{"formula": "cubic Ge1 Hf1 Ir1 Li1", "sg": "F-43m", "xc": "DFT-PBEsol", "remark": "without LO-TO splitting", "top zone-centre optical mode [cm⁻¹]": 398}
{"formula": "rhombohedral ordered Cd0.2Zn0.8Se0.4Te0.6", "sg": "R3m", "case": "+2% [1-100] uniaxial strain, lateral dimensions fixed", "xc": "DFT-HSE06", "calculated band gap E_g [eV]": 1.1}
{"formula": "tetragonal Ba2 Ir1 O4", "sg": "I4/mmm", "case": "strained +3.6% in shear between [100] and [001]", "xc": "DFT-r2SCAN", "density of electronic states g(E) within roughly 0.2 eV on either side of the Fermi level [states/eV per atom]": 0.505, "strain energy [meV per atom]": 2.692, "stress in shear [GPa]": 1.561}
{"formula": "CuAu", "sg": "P-3m1", "xc": "DFT-r2SCAN", "calculated band gap E_g [eV]": 0.0}
{"formula": "Hf2Ge", "sg": "I4/mcm", "case": "+3% uniaxial strain along [100]", "xc": "r2SCAN+SOC", "calculated band gap E_g [eV]": 0.0, "measured": "unstrained Hf2Ge (I4/mcm): band gap 0 eV (metallic, no gap)"}
{"formula": "rhombohedral ordered Sn0.125Si0.875", "sg": "R3", "case": "+1.5% biaxial strain parallel to (0001)", "xc": "DFT-r2SCAN", "a [angstrom]": 9.844, "lattice constant c [angstrom]": 5.747, "D_calc [g cm⁻³]": 3.257, "mean nearest-neighbour distance [angstrom]": 2.384, "min. Si–1NN distance [angstrom]": 2.330, "longest Si–X distance (X = first-shell neighbor) [angstrom]": 2.635}
{"formula": "tetragonal Ag1 Ca1 Sn3", "sg": "I4mm", "xc": "DFT-r2SCAN", "ΔE_f [eV per atom]": -0.2}
{"formula": "hexagonal ordered VSe1.5Te0.5", "sg": "P-6m2", "case": "in the unit cell of Mo2Se3Te", "xc": "r2SCAN+D3(BJ)", "magnetic moment per atom [Bohr magnetons per atom]": 0.3}